Computed values

formula & space group & experiment & method & volume per atom [Å³/atom] \\
\hline
TaNbCN & R3m & - & PET-OMat-S (machine-learned potential) & 11 \\
Cr₂AgRb₂KO₈ & P-3m1 & - & vdW-DF-cx & 17 \\
gamma-germanium nitride & Fd$\bar{3}$m & - & MACE-MPA-0 (machine-learned potential) & 10 \\
Pt2GeSi & Pmc21 & - & PET-OMat-S (machine-learned potential) & 16 \\
AgBeP & P4/nmm & - & PET-OMat-S (machine-learned potential) & 15 \\
HfZr$_2$N$_3$ & Immm & - & PBEsol & 12 \\
Pd$_4$Se & P$\bar{4}$2$_1$c & - & PET-MAD-S 1.6 (machine-learned potential) & 16 \\
WSO$_6$ & R$\bar{3}$ & - & PET-MAD-S 1.6 (machine-learned potential) & 10 \\
ScInN2 & R-3m & - & MACE-MPA-0 (machine-learned potential) & 12 \\
GdAlO3 & R-3c & GdAlO3 (Pnma): volume 10.38 Å³/atom (295 K, diffraction) & PBE & 11 \\
AlV$_3$ & Fm$\bar{3}$m & - & PET-OMAD-S (machine-learned potential) & 13 \\
BaSrHf₂O₆ & Cmmm, orthorhombic & - & PBE & 14 \\
LaSbTe & P4/nmm & - & PBEsol & 30 \\
tantalum pentoxide & Cmmm & Ta2O5 (Pmmm): volume 12.73 Å³/atom (diffraction) & PBEsol & 14 \\
tungsten & - & volume 15.85 Å³/atom (298 K, diffraction) & MACE-MPA-0 (machine-learned potential) & 16 \\
Ba$_3$Sr$_3$GaBiO$_2$ & P$\bar{4}$m2 & - & SevenNet-l3i5 (machine-learned potential) & 31 \\
In$_2$AlPAs$_2$ & Cm & - & LDA & 25 \\
AlGaP$_2$ & P$\bar{4}$m2 & - & PBEsol+D3(BJ) & 20 \\
Cd$_3$S$_2$Se & Imm2 & - & Stillinger-Weber (force field) & 26 \\
BiCuSeO & P4/nmm & - & MACE-MPA-0 (machine-learned potential) & 18 \\
Fe$_3$Co$_2$ & R$\bar{3}$m & - & PBE & 11 \\
GeSiO4 & Cmmm & - & PBE & 9 \\
Mo$_3$Sn & P6$_3$/mmc & - & PBEsol & 16 \\
Al$_2$Si$_2$O$_7$ & C2/c & - & rigid-ion Morse (force field) & 10 \\